Calculated properties

| Formula | Space group | Theory | Cell volume per atom [Å^3/atom] | experiment |
|---|---|---|---|---|
| orthorhombic LaMnFeS₄ | I222 | r²SCAN | 22.0 | - |
| rhombohedral BaPtH₆ | R3̄m | r²SCAN | 12.1 | - |
| orthorhombic lanthanum rhodate | - | r2SCANh | 12.4 | volume = 12.43 Å³/atom (294 K, diffraction) |
| tetragonal BaPdSe₂S₄ | P4₂/m | r2SCAN+rVV10 | 25.4 | - |
| tetragonal Rb₂PoCl₆ | P4₂/m | r²SCAN | 37.7 | - |
| monoclinic Y₄MnFe₃O₁₂ | P2₁/c | HSE | 11.2 | - |
| cubic LiCa | Pm3̄m | r²SCAN | 32.1 | - |
| Rb2NiVF6 | Fm-3m | r2SCAN+U | 14.1 | - |
| monoclinic Na₃BiO₄ | P2/c | r²SCAN | 13.0 | volume = 13.08 Å³/atom (diffraction) |
| elpasolite cesium silver indium chloride | - | r2SCAN+rVV10 | 28.3 | volume = 28.68 Å³/atom (213 K, diffraction) |
| triclinic CSCl₆ | P1̄ | r2SCAN+D4 | 26.2 | - |
| orthorhombic Ta₂NbS₂ | Aem2 | r2SCAN+rVV10 | 18.3 | - |
| hexagonal Ca₃Pt₂Sn₃ | P6̄2m | r²SCAN | 24.4 | - |
| tetragonal CsTl₂F₇ | I4/mmm | r²SCAN | 15.8 | - |
| monoclinic CsMoBr₃ | C2/c | r2SCAN+U | 36.1 | - |
| rock-salt lithium hydride | - | r²SCAN | 8.0 | volume = 8.45 Å³/atom (diffraction) |